Compound	Space group	System	expt.	Functional	Remark	Result
Cs<sub>2</sub>Ni<sub>2</sub>Cl<sub>3</sub>I<sub>3</sub>	#8	+1% uniaxial strain along [001], other dimensions held	-	CHGNet 0.3.0+D3(BJ) (machine-learned potential)	doubtful	energy relative to the unstrained cell 0.309 meV/atom; uniaxial stress, positive in tension 0.311 GPa
Y<sub>2</sub>SSe<sub>2</sub>	#187	-	-	DFT-PBEsol	-	hole mass (harmonic mean over directions) 0.277 m_e; shear modulus (Hill average) 15.46 GPa; Young's modulus (Hill average) 42.71 GPa; elastic constant C11 92.04 GPa; elastic constant C12 77.97 GPa
WMoV<sub>2</sub>O<sub>8</sub>	#65	-	-	DFT (LDA)	-	formation energy -2.56 eV/atom
Zr8Mo4CN3	P-3m1	-	-	PET-OMAD-S (machine-learned potential)	-	volume 15.6 Å³/atom
HfZr2GeO8	Amm2	at 3 GPa	-	DFT-r2SCAN	-	theoretical smallest direct gap 3.295 eV
wurtzite gallium(III) nitride	-	-2% uniaxial strain along [1-100]	-	GFN1-xTB (tight binding)	-	energy relative to the unstrained cell 2.381 meV/atom; uniaxial stress, positive in tension -2.946 GPa
InF	-	sheet	-	DFT-PBEsol	-	theoretical band gap 1.77 eV
ScGe<sub>2</sub>SbTe<sub>5</sub>	#156	+1% uniaxial strain along [11-20]	-	rev-vdW-DF2	-	lattice constant a 4.217 Å; lattice constant c 17.01 Å; density 5.984 g/cm³; mean distance to the nearest neighbour 2.925 Å; shortest distance from Sc to its first shell of neighbours 2.886 Å; longest distance from Sc to its first shell of neighbours 3.025 Å
Co4TiAl3	Im-3m	on the lattice of Co4Al3Fe	-	DFT-r2SCAN	-	density of states within about 0.2 eV of the Fermi level 0.328 states/eV per atom; spin polarisation near the Fermi level 97.98 %; largest spin moment on one atom 0.484 μB
NiCu2	I4/mmm	-0.8% biaxial strain in the (001) plane	-	DFT-PBE	-	strain normal to the (001) plane 1.148 %
Sr<sub>2</sub>Ni<sub>2</sub>O<sub>5</sub>	#123	-	-	rVV10	-	net magnetic moment 0.33 μB/atom
In<sub>2</sub>AlPSb<sub>2</sub>	#12	at 2 GPa	-	DFT-PBE	-	volume 25.3 Å³/atom
Cd<sub>5</sub>HgSe<sub>3</sub>Te<sub>3</sub>	#8	+0.5% uniaxial strain along [100]	-	DFT-PBEsol	-	lattice constant a 7.755 Å; lattice constant b 13.33 Å; lattice constant c 7.729 Å; density 6.107 g/cm³; mean distance to the nearest neighbour 2.683 Å; shortest distance from Te to its first shell of neighbours 2.775 Å
InGaAs<sub>2</sub>	#156	+1.6% biaxial strain in the (0001) plane, other dimensions held	-	GFN1-xTB (tight binding)	without LO-TO splitting	highest zone-center phonon frequency 243 cm-1
niobia	#65	-	-	DFT-r2SCAN	-	hole mass (harmonic mean over directions) 2.014 m_e
IrNi<sub>2</sub>GeSi<sub>2</sub>	#25	at 4 GPa	-	PET-OMAD-S (machine-learned potential)	-	volume 12.3 Å³/atom
W<sub>4</sub>Se<sub>3</sub>Te<sub>5</sub>	#156	+1.6% biaxial strain in the (0001) plane	-	rev-vdW-DF2	-	hole mass (harmonic mean over directions) 1.219 m_e; energy relative to the unstrained cell 6.316 meV/atom; mean in-plane stress, positive in tension 2.674 GPa
AlB2-type lutetium diboride	-	-1.5% biaxial strain in the (0001) plane	-	DFT-PBEsol	-	density of states within about 0.2 eV of the Fermi level 0.298 states/eV per atom; mean Fermi velocity 6.879 10⁵ m/s; energy relative to the unstrained cell 7.517 meV/atom; mean in-plane stress, positive in tension -7.189 GPa
RbInS2	I-42d	at 4.5 GPa	-	HSE06@PBE	-	theoretical smallest direct gap 2.832 eV
B2 YZn	#221	-	volume 22.56 Å³/atom (diffraction)	DFT-r2SCAN	-	volume 22.6 Å³/atom
SiSe2	Ibam	at 8 GPa	SiSe2 (phase not stated) at ambient pressure: band gap 2.4 eV	r2SCAN+D3(BJ)	-	theoretical band gap 0.63 eV
silver gallium telluride	#123	at 1 GPa	-	DFT-r2SCAN	-	density of states within about 0.2 eV of the Fermi level 0.441 states/eV per atom; mean Fermi velocity 8.408 10⁵ m/s
HfWO<sub>5</sub>	#8	-	-	DFT-PBEsol	-	volume 14.1 Å³/atom
FeAl	Pm-3m	at 2.5 GPa	FeAl (Pm-3m) at ambient pressure: ordered moment 0 μB (for Fe)	DFT-PBEsol	-	density of states within about 0.2 eV of the Fermi level 1.060 states/eV per atom; mean Fermi velocity 3.299 10⁵ m/s; spin polarisation near the Fermi level -70.99 %; largest spin moment on one atom 0.681 μB; Drude plasma energy (mean over directions) 5.982 eV; resistivity times mean free path, ρλ (mean over directions) 5.887 10⁻¹⁶ Ω m²
Cs2AuInI6	P4/mmm	-	-	MACE-MPA-0 (machine-learned potential)	-	bulk modulus 18 GPa
LiPbN	#131	at 3 GPa	-	DFT-PBE	-	change in volume -4.610 %
TiSnS<sub>3</sub>Se	#156	-	-	DFT (LDA)	doubtful: it includes the strain energy of another functional's geometry	formation energy -0.87 eV/atom
Al<sub>3</sub>InAs<sub>4</sub>	#215	+0.5% uniaxial strain along [110]	-	PBE+D3	-	energy relative to the unstrained cell 0.159 meV/atom; uniaxial stress, positive in tension 0.469 GPa
TiSiC<sub>2</sub>	#156	-	-	DFT (LDA)	-	theoretical smallest direct gap 1.308 eV
CaMn<sub>2</sub>Te<sub>3</sub>	#164	-	-	DFT-PBEsol	not the ground state	volume 25.4 Å³/atom
HfSSe	-	sheet	-	DFT-HSE06	doubtful	electron affinity 4.74 eV
TbFeB<sub>4</sub>	#55	-	-	DFT-PBE	-	formation energy -0.60 eV/atom